When NbPb4Se2 (#156) is calculated with r2SCAN+rVV10, the calculated density is 9.53 g/cm3, the energy above the convex hull of competing phases is 16 meV atom⁻¹, the cohesive energy is 3.98 eV/atom and the DOS at the Fermi level is 0.37 per eV per atom. When NaGaTi2O2 (#164) is calculated with r2SCAN, the ΔHf is -1.91 eV/atom. Experiment gives AgBiO3 (ilmenite-type, R-3) a density of 8.18 g/cm³ (296 K, from unit cell, neutron powder diffraction). We ran r2SCAN on silver bismuthate (#167) and found that its calculated density is 8.89 g/cm3, its energy above the convex hull of competing phases is 69 meV atom⁻¹, its cohesive energy is 3.39 eV/atom and its DOS at the Fermi level is 0.15 per eV per atom. When K2HgSe2 (#55) is calculated with r2SCAN+rVV10, the net magnetization is 0.00 μB/atom. When Ca7Al5Si5H3 (#187) is calculated with r2SCAN, the site magnetic moment (max.) is 0.07 Bohr magnetons, the saturation magnetization is 0.02 T and the absolute value of the spin polarization at EF is 2 %. We ran r2SCAN+rVV10 on Rb2InAlF6 (#2) and found that its average volume per atom is 16.7 Å³/atom. When RaPdCd (#189) is calculated with PBEsol with the coupling to phonons, the electronic specific heat coefficient γ is 3.75 mJ/(mol K²). When BeGeN2 (#26) is calculated with r2SCAN, the ΔHf is -0.77 eV/atom. We ran PBEsol on Nb2Au (#129) and found that its net magnetization is 0.00 μB/atom. We ran r2SCAN on BaTaN2 (#129) and found that its ΔHf is -1.18 eV/atom. When LiAuTe (#63) is calculated with HSE06, the ΔHf is -0.59 eV/atom. When Li2TiWO6 (#34) is calculated with r2SCAN, the optical dielectric constant is 5.04, the lowest zone-center optical phonon frequency is -110 cm-1 and the ω_max(Γ) with LO–TO splitting is 869 cm-1. We ran HSE06 on Li2CaTe2 (#164) and found that its calculated smallest direct band-gap energy Eg,dir is 3.95 eV. Experiment gives CaIn2O4 (orthorhombic, Pnma) a band gap of 3.88 eV (powder, diffuse reflectance). When calcium indate (#8) is calculated with HSE06, the calculated Eg is 2.85 eV. We ran r2SCAN on Cd3Si8C8 (#164) and found that its ΔHf is -0.21 eV/atom. When HfTaTc (Cmcm) is calculated with PBEsol, the net magnetization is 0.00 μB/atom. When BaRuBH (#129) is calculated with r2SCAN, the calculated density is 5.64 g/cm3, the energy above the convex hull of competing phases is 36 meV atom⁻¹, the cohesive energy is 4.65 eV/atom and the DOS at the Fermi level is 0.28 per eV per atom. We ran r2SCAN on Mg2PCl (#26) and found that its ΔHf is -1.15 eV/atom. When Ca2Pd2Hg (#71) is calculated with r2SCAN, the α_sol (flat surface) is 40 %, the negative of the ratio of the real to the imaginary part of the permittivity at 633 nm is 0.43, the reflectance R at λ = 633 nm is 55 %, the visible light transmittance of a film 10 nm thick is 41 %, the variation of reflectance R with polarisation at 633 nm is 25 points and the mean imaginary relative permittivity ε″ due to interband transitions in the 800–2500 nm range is 18.0. We ran r2SCAN on BaAg2S2 (P-3m1) and found that its conduction-band density of states effective mass is 0.22 m0, its effective electron mass mn* in the direction of lowest mass is 0.22 m0, its electron effective mass in the heaviest direction is 0.25 m0, its interband spacing to the next-higher band at the electron band edge is 1.73 eV, its hole DOS mass is 1.49 m0 and its lowest hole effective mass in any crystal direction is 0.66 m0. When KVO2F2 (#11) is calculated with HSE06, the calculated smallest direct band-gap energy Eg,dir is 3.92 eV. We ran HSE06 on Pb3Zr2TiO9 (#156) and found that its calculated Eg is 4.02 eV. We ran r2SCAN on RbAcMo2O8 (#82) and found that its ΔHf is -2.64 eV/atom. When chalcopyrite copper iron selenide is calculated with r2SCAN+rVV10, the me* is 1.84 m0. When BaMg2S3 (#36) is calculated with r2SCAN, the bulk elastic modulus is 47 GPa. When YInSe2 (R-3m) is calculated with r2SCAN+rVV10, the me* is 0.73 m0. We ran PBEsol on LiMgPdZn (#216) and found that its calculated density is 5.71 g/cm3 and its DOS at the Fermi level is 0.35 per eV per atom. When Li4Ba3CaAs4 (#194) is calculated with r2SCAN, the ΔHf is -1.16 eV/atom. When CsCuCl2 (Cmcm) is calculated with r2SCAN+rVV10, the calculated density is 4.05 g/cm3, the energy above the convex hull of competing phases is 34 meV atom⁻¹ and the cohesive energy is 3.37 eV/atom. We ran r2SCAN on Hf2AuSb3 (#115) and found that its net magnetization is 0.00 μB/atom. When Li7TaO6 (#146) is calculated with r2SCAN, the off-diagonal fraction κOD/κL at 300 K (BTE, r2SCAN) is 20 %, the κL anisotropy (max/min) at 300 K from the r²SCAN phonon BTE is 1.38, the lattice thermal conductivity along the least conductive direction at 300 K (BTE, r2SCAN) is 3.27 W/(m K), the mean fractional phonon linewidth at T = 300 K from r²SCAN Boltzmann transport calculations is 4.5 %, the κL along the highest-κ direction at 300 K (r2SCAN, BTE) is 4.52 W/(m K) and the mean free path above which phonons carry half of the heat at 300 K (Boltzmann transport, r²SCAN) is 23.9 nm. We ran r2SCAN on CaGaSi (#194) and found that its width of the hyperbolic energy window is 0.14 eV, its C*ab is 16, its CIELAB lightness is 66, its a* is -5, its b* component in CIE L*a*b* color space is -15 and its minimum ħω_p over polarizations is 3.40 eV.